DFT results

Compound  Space group  Case  Functional  Result  measured
monoclinic Y$_{2}$ScAlO$_{6}$  No. 14  (010) slab, thickness t = 11.1 Å  HSE06 hybrid DFT  calculated smallest valence-to-conduction band gap at the same k-point 4.981 eV  -
orthorhombic Cs$_{2}$PdBi$_{2}$  No. 63  (010) slab, thickness t = 7.6 Å  HSE12  calculated smallest valence-to-conduction band gap at the same k-point 1.428 eV  -
trigonal MgZn$_{2}$SSe$_{2}$  No. 156  (11-20) slab, thickness t = 8.0 Å  AM05  calculated smallest valence-to-conduction band gap at the same k-point 2.545 eV  -
MgCu2SiS2Se2  Fmm2  (110) surface, 13.8 Å film  HSE06 hybrid DFT  calculated smallest valence-to-conduction band gap at the same k-point 2.362 eV  -
trigonal Cd$_{2}$ZnSe$_{3}$  No. 156  -  TASK  calculated smallest valence-to-conduction band gap at the same k-point 2.043 eV  Cd2ZnSe3 (alloy, P63mc): band gap = 1.99 eV (295 K, photoluminescence)
orthorhombic InSbSe$_{3}$  No. 36  ultrathin sheet, 2-layer-thick film  SCAN  calculated smallest valence-to-conduction band gap at the same k-point 1.158 eV  bulk InSbSe3 (Pnma): band gap = 0.92 eV (optical measurement)
tetragonal Rb$_{2}$HgO$_{2}$  No. 139  (110) slab, thickness t = 8.7 Å  HSE12s+SOC  calculated smallest valence-to-conduction band gap at the same k-point 3.678 eV  -
rutile MgF2  P42/mnm  -  HSE12  calculated smallest valence-to-conduction band gap at the same k-point 10.02 eV  optical gap = 11.8 eV (single crystal)
trigonal BaMgAsH  No. 156  (11-20) slab, thickness t = 4.5 Å  HISS  calculated smallest valence-to-conduction band gap at the same k-point 2.534 eV  -
orthorhombic Ag$_{2}$CdSiSe$_{2}$Te$_{2}$  No. 42  (110) slab, thickness t = 9.1 Å  HSE06 hybrid DFT  calculated smallest valence-to-conduction band gap at the same k-point 1.885 eV  -
ScOCl  Pmmn  sheet, 1 layer  r2SCAN+rVV10  calculated smallest valence-to-conduction band gap at the same k-point 4.851 eV  -
Ag2GaBO4  I-4  (100) surface, 9.7 Å film  HSE06 hybrid DFT  calculated smallest valence-to-conduction band gap at the same k-point 2.457 eV  -
tetragonal RbKMgH$_{4}$  No. 107  (100) slab, thickness t = 8.1 Å  HSE06 hybrid DFT  calculated smallest valence-to-conduction band gap at the same k-point 3.317 eV  -
monoclinic ordered AlP$_{0.6}$As$_{0.4}$  No. 5  (100) slab, thickness t = 17.6 Å  HSE06 hybrid DFT  calculated smallest valence-to-conduction band gap at the same k-point 1.437 eV  -
monoclinic Rb$_{5}$H$_{3}$Cl$_{2}$  No. 12  -  HSE12s  calculated smallest valence-to-conduction band gap at the same k-point 4.313 eV  -
monoclinic LuBiO$_{4}$  No. 15  (010) slab, thickness t = 5.5 Å  HSEsol+SOC  calculated smallest valence-to-conduction band gap at the same k-point 2.891 eV  -
VN  I41md  (110) surface, 4.7 Å film  HISS  calculated smallest valence-to-conduction band gap at the same k-point 1.417 eV  -
rhombohedral AsP  No. 166  ultrathin sheet, 2-layer-thick film  HSE06+D3(BJ)  calculated smallest valence-to-conduction band gap at the same k-point 2.403 eV  bulk AsP (alloy, Cmce): band gap = 0.23 eV (FTIR absorption)
orthorhombic Ag$_{2}$GeS$_{3}$  No. 44  (100) slab, thickness t = 5.7 Å  HSE06 hybrid DFT  calculated smallest valence-to-conduction band gap at the same k-point 2.067 eV  bulk Ag2GeS3 (Cmc21): smallest direct gap = 2.13 eV (powder, UV-vis diffuse reflectance)
tetragonal ordered In$_{0.75}$Ga$_{0.25}$P  No. 121  (100) slab, thickness t = 11.5 Å  r2SCAN meta-GGA  calculated smallest valence-to-conduction band gap at the same k-point 1.494 eV  In0.75Ga0.25P (P63mc): band gap = 1.6 eV (nanostructure, 10 K, photoluminescence assigned to band-to-band emission)
monoclinic ordered Cd$_{0.6}$Zn$_{0.4}$S  No. 5  (100) slab, thickness t = 13.4 Å  DFT (PBEsol)  calculated smallest valence-to-conduction band gap at the same k-point 1.188 eV  -
tetragonal La$_{2}$PdO$_{2}$  No. 139  (100) slab, thickness t = 3.9 Å  HISS  calculated smallest valence-to-conduction band gap at the same k-point 1.599 eV  -
tetragonal SnGeSi$_{4}$  No. 119  (100) slab, 6.0 Å film with H-terminated surfaces  HSE06 hybrid DFT  calculated smallest valence-to-conduction band gap at the same k-point 1.704 eV; surface formation energy with respect to the bulk and H$_{2}$ molecules 0.158 J/m²  -
monoclinic CsCl$_{2}$  No. 12  (010) slab, thickness t = 9.4 Å  HSE06 hybrid DFT  calculated smallest valence-to-conduction band gap at the same k-point 2.876 eV  -